Computed values

WS2 (P63/mmc), sheet, 3 layers by PBE+D3(BJ) => electron affinity 4.0 eV; vs expt.: WS2 (R3m): electron affinity = 3.62 eV (film, 1 layer, inverse photoemission with UPS)